DFT results

With vdW-DF, we obtain for SNF in P-42_1c, no. 114 (at p = 4 GPa) a volume of 13.3 Å³ per atom.
With HSE06, we obtain for TiHg in P4/mmm, no. 123 a volume of 18.5 Å³ per atom. Measurements on it find a volume of 18.29 Å³/atom (diffraction).
With r2SCAN+rVV10, we obtain for SrPbCdO2Br2 in Cm, no. 8 a volume of 22.7 Å³ per atom.
With r2SCAN, we obtain for MgZn2SSe2 in P3m1, no. 156 a volume of 18.4 Å³ per atom.
Calculations on Ca2PtGaN in P4/mmm with HSE12+SOC yield a volume of 19.1 Å³ per atom.
With TM, we obtain for 4H-Ag in P63/mmc a volume of 16.8 Å³ per atom. As measured, it has a volume of 18.04 Å³/atom (diffraction).
With r2SCAN, we obtain for La4Mg3Ga in R-3m, no. 166 a volume of 30.1 Å³ per atom.
Calculations on AuPbAs in R3m, no. 160 with PBEsol yield a volume of 31.6 Å³ per atom.
With r2SCAN, we obtain for CsLiCdTe2 in I-4m2 a volume of 34.5 Å³ per atom.
With r2SCAN+D3(BJ), we obtain for Ta2O5 in Pmmn, no. 59 a volume of 13.7 Å³ per atom. In experiments on Ta2O5 (Pmmm), the volume is 12.73 Å³/atom (diffraction).
With LDA, we obtain for HgCdS2 in P3m1 a volume of 24.2 Å³ per atom.
With r2SCAN+D3(BJ), we obtain for SbAs5P6 in P31m, no. 157 a volume of 23.7 Å³ per atom.
Calculations on B5N4As in I-4 with r2SCAN yield a volume of 7.3 Å³ per atom.
Calculations on Cu2GaBTe4 in I-4, no. 82 (under uniaxial strain of +1% in the [100] direction) with r2SCAN yield a volume of 24.5 Å³ per atom.
Calculations on HfTiSi4C6 in Cm, no. 8 with HISS yield a volume of 11.5 Å³ per atom.
Calculations on W3TaGeSi7 in P4mm, no. 99 with vdW-DF3-opt2 yield a volume of 14.1 Å³ per atom.
Calculations on MoAs2 in C2/m, no. 12 with PET-OMAD-S (machine-learned potential) yield a volume of 16.5 Å³ per atom. Experimentally, MoAs2 (C2) has a volume of 16.77 Å³/atom (diffraction).
With PBEsol, we obtain for Zn2Sn2As3Sb in C2, no. 5 ((001) in-plane biaxial strain of -2.4%) a volume of 25.7 Å³ per atom.
With r2SCAN, we obtain for In5Ga2N7 in R3m, no. 160 a volume of 14.4 Å³ per atom.
With r2SCAN, we obtain for V2SiO5 in I4_1/amd, no. 141 a volume of 11.2 Å³ per atom.
Calculations on NaAgHgGeSSe3 in P1, no. 1 with PET-OMat-S (machine-learned potential) yield a volume of 27.6 Å³ per atom.
Calculations on TiW2CN2 in P3m1 with PET-OMat-S (machine-learned potential) yield a volume of 10.3 Å³ per atom.
With r2SCAN+SOC, we obtain for Ba2Cd2Au4ZnHg in C222, no. 21 a volume of 25.0 Å³ per atom.
With HSE06, we obtain for YNiGa in P6_3/mmc, no. 194 a volume of 18.6 Å³ per atom.
With MS1, we obtain for TiNbTa4 in F-43m, no. 216 a volume of 18.4 Å³ per atom.
Calculations on LuGeNO2 in Imma, no. 74 with BEEF-vdW yield a volume of 11.0 Å³ per atom.
With HSE06, we obtain for MAX-phase V2GeC a volume of 11.5 Å³ per atom.
With MACE-MPA-0 (machine-learned potential), we obtain for BaSr2Cu6Al3 in C2/m, no. 12 a volume of 22.4 Å³ per atom.
Calculations on ZnHfN2 in R-3m with HSE06 yield a volume of 11.2 Å³ per atom.
Calculations on KGeF3 in P2_1/m, no. 11 with PBEsol yield a volume of 18.2 Å³ per atom.
Calculations on Zn2CdHgS3Se in Amm2, no. 38 ((100) in-plane biaxial strain of +2.25%) with r2SCAN-L yield a volume of 24.1 Å³ per atom.
With PET-OMAD-S+D3(BJ) (machine-learned potential), we obtain for BiAs3S6 in Pmc2_1, no. 26 a volume of 20.3 Å³ per atom.